Crystal	Space group	System	measured	Theory	Remark	Result
NaCl-type ScP	-	-	-	DFT (PBEsol)	-	Poisson's ratio (Hill average) 0.236; longitudinal speed of sound in a polycrystal 7.441 km/s; transverse speed of sound in a polycrystal 4.373 km/s; elastic Debye temperature 550.0 K
CsI2	C2/m	-	-	DFT (PBEsol)	-	lattice constant a 7.207 Å; lattice constant b 7.204 Å; lattice constant c 12.54 Å; density 4.118 g/cm³; mean distance to the nearest neighbour 3.296 Å; β of the conventional cell 106.6 °
CsBi2F7	Cmmm	-	-	HSE06 hybrid DFT	-	calculated band gap 4.88 eV
In2Al3As4Sb	R3m	-	-	r2SCAN meta-GGA	-	hole mass (harmonic mean over directions) 0.201 m_e
ordered PtSe1.2Te0.8	P3m1	-	-	r²SCAN+D3(BJ)	-	volume 22.1 Å³/atom
GaCuO2	C2/m	-	-	DFT (PBEsol)	doubtful: it relaxed to a cell whose proportions differ from the given one's by over 8%	shear modulus (Hill average) 61.42 GPa; Young's modulus (Hill average) 164.1 GPa; elastic constant C11 243.6 GPa; elastic constant C12 86.99 GPa; elastic constant C13 107.3 GPa; elastic constant C33 497.3 GPa
Fr2NbOF5	I4mm	-4.5% uniaxial strain along [100]	-	BLYP	-	calculated band gap 4.53 eV
FeCoNi2	P4/mmm	-2% biaxial strain in the (001) plane	-	SCAN	-	density of states within about 0.2 eV of the Fermi level 0.486 states/eV per atom; mean Fermi velocity 4.646 10⁵ m/s; spin polarisation near the Fermi level -42.36 %; largest spin moment on one atom 2.968 μB
AlB2N3	I-4m2	+0.5% biaxial strain in the (001) plane	-	PET-OMat-S (machine-learned potential)	-	energy relative to the unstrained cell 0.690 meV/atom; mean in-plane stress, positive in tension 2.973 GPa
CaSnF6	C2/m	-	-	DFT (PBEsol)	-	mean distance from the Sn site to its 6 nearest neighbours 1.976 Å
Hf2TiC2	R-3m	-	-	DFT-LDA	-	volume 13.3 Å³/atom
FeNbF6	Fm-3m	-1% biaxial strain in the (001) plane	-	r2SCAN meta-GGA	doubtful: the cells may be in different spin or electronic states, so their differences needn't come from the stated change	density of states within about 0.2 eV of the Fermi level 0.551 states/eV per atom; largest spin moment on one atom 3.677 μB; energy relative to the unstrained cell -0.021 meV/atom; mean in-plane stress, positive in tension -3.102 GPa
YAgGa	P6_3/mmc	-	-	HSE06 hybrid DFT	-	density of states within about 0.2 eV of the Fermi level 0.475 states/eV per atom
BaCu2O2	I4_1/amd	-	-	DFT (PBEsol)	without LO-TO splitting	highest zone-center phonon 610 cm-1
In2O3	C2/m	-	In2O3 (bixbyite, Ia-3): band gap 2.9 eV	optB86b-vdW	-	calculated smallest direct gap 0.795 eV
TiVTaS6	P3m1	-	-	r²SCAN+D3(BJ)	-	density of states within about 0.2 eV of the Fermi level 0.370 states/eV per atom; spin polarisation near the Fermi level 41.55 %; shear modulus (Hill average) 30.63 GPa; Young's modulus (Hill average) 75.36 GPa; elastic constant C11 151.7 GPa; elastic constant C12 43.84 GPa
Pb3CdS4	Pmmm	-	-	r2SCAN meta-GGA	-	lattice constant a 4.109 Å; lattice constant b 5.888 Å; lattice constant c 8.289 Å; density 7.139 g/cm³; mean distance to the nearest neighbour 2.860 Å; mean distance from S to its 6 nearest neighbours 2.929 Å
HgMn3Se3Te	P3m1	-	-	DFT-LDA	not the ground state	largest spin moment on one atom 4.366 μB
LiH4WNS4	I-4	-	-	rVV10	-	lowest optical phonon at the zone centre (negative if imaginary) -173.9 cm⁻¹
HgCl2	P3m1	-	HgCl2 (Pnma): band gap 4.4 eV	DD-r²SCANH	-	calculated band gap 4.29 eV
Sr2Ga2Al2TeS7	Cm	-2.4% uniaxial strain along [100]	-	r2SCAN meta-GGA	doubtful: two programs disagree under PBEsol	longest distance from S to its first shell of neighbours 2.299 Å
WAlO4	C2/m	-0.5% biaxial strain in the (010) plane	unstrained WAlO4 (C2/m): volume 9.78 Å³/atom (diffraction)	PET-OMat-S+D3(BJ) (machine-learned potential)	doubtful	volume 10.3 Å³/atom
SrAgGe3	I4mm	-	-	r²SCAN-L	-	density of states within about 0.2 eV of the Fermi level 0.266 states/eV per atom
La3YRh4	Cm	-	-	HSE12+SOC	-	calculated band gap 0.00 eV